Computed values

Task: estimate the r2SCAN+U+rVV10 result for MnAlBr$_{5}$ (space group C2/c).
Answer: volume 30.9 Å³ per atom

Task: estimate the r2SCAN result for Cd$_{3}$BeS$_{4}$ (space group P$\bar{4}$3m).
Answer: volume 22.1 Å³ per atom

Q: What does r2SCAN+rVV10 give for tellurite (tellurium(IV) oxide)?
A: The volume is 15.3 Å³ per atom.
When TeO2 (Pbca) is measured, the volume is 15.36 Å³/atom (diffraction).

Task: estimate the r2SCAN result for Ba$_{2}$CuO$_{2}$Cl (space group R$\bar{3}$m).
Answer: volume 25.0 Å³ per atom
Experiment gives it a volume of 24.99 Å³/atom (diffraction).

Task: estimate the r2SCAN result for La$_{4}$Cu$_{6}$MnS$_{10}$ (space group P$\bar{1}$).
Answer: volume 19.4 Å³ per atom
Experiment gives it a volume of 19.36 Å³/atom (diffraction).

Q: What does r2SCAN give for calcium iron arsenide (space group I4/mmm)?
A: The volume is 18.6 Å³ per atom.

Q: What does r2SCAN+rVV10 give for SiTe2 (space group P21/c)?
A: The volume is 33.7 Å³ per atom.

Q: What does r2SCAN give for CoV2S4 (space group C2/m)?
A: The volume is 16.2 Å³ per atom.

Task: estimate the r2SCAN result for silver metagermanate (space group Cmc2$_{1}$).
Answer: volume 14.3 Å³ per atom

Task: estimate the r2SCAN+rVV10 result for BaSrTiS$_{4}$ (space group P2$_{1}$/m).
Answer: volume 26.7 Å³ per atom

Q: What does r2SCAN give for Cs2Al2As2O7 (space group Imm2)?
A: The volume is 18.9 Å³ per atom.

Task: estimate the r2SCAN+U result for nickel(II) metavanadate (space group C2/m).
Answer: volume 11.0 Å³ per atom
As measured, NiV2O6 (P-1) has a volume of 10.88 Å³/atom (diffraction).

Q: What does r2SCAN give for copper oxoselenite-II?
A: The volume is 12.6 Å³ per atom.

Q: What does r2SCAN give for Bi3NF6 (space group Pbcm)?
A: The volume is 15.4 Å³ per atom.

Q: What does r2SCAN+rVV10 give for ScSbTe$_{3}$ (space group Pnma)?
A: The volume is 32.5 Å³ per atom.

Task: estimate the r2SCAN result for Sr$_{2}$Fe$_{2}$OS$_{2}$F$_{2}$ (space group I4/mmm).
Answer: volume 16.2 Å³ per atom
When Sr2Fe2OS2F2 (I4/mmm) is measured, the volume is 16.32 Å³/atom (293 K, diffraction).

Q: What does r2SCAN+U give for YNi2SbO6 (space group R3)?
A: The volume is 11.5 Å³ per atom.

Task: estimate the r2SCAN+rVV10 result for CuScTe$_{2}$ (space group R3m).
Answer: volume 26.0 Å³ per atom

Task: estimate the r2SCAN+rVV10 result for Cu$_{3}$Mg(OH)$_{6}$Cl$_{2}$ (space group P$\bar{3}$m1).
Answer: volume 10.6 Å³ per atom
In experiments on it, the volume is 10.88 Å³/atom (293 K, diffraction).

Q: What does r2SCAN+rVV10 give for UO2(SeO3) (space group P21/m)?
A: The volume is 14.8 Å³ per atom.
When it is measured, the volume is 15.22 Å³/atom (diffraction).

Q: What does r2SCAN give for NdTaO4 (space group C2/c)?
A: The volume is 13.3 Å³ per atom.
As measured, it has a volume of 13.06 Å³/atom (diffraction).

Q: What does r2SCAN give for AgCuF$_{6}$ (space group P312)?
A: The volume is 11.8 Å³ per atom.

Task: estimate the r2SCAN result for zincblende manganese monoselenide (space group F$\bar{4}$3m).
Answer: volume 24.9 Å³ per atom
Experimentally, it has a volume of 24.64 Å³/atom (diffraction).

Task: estimate the r2SCAN result for CaInF$_{5}$ (space group C2/c).
Answer: volume 16.1 Å³ per atom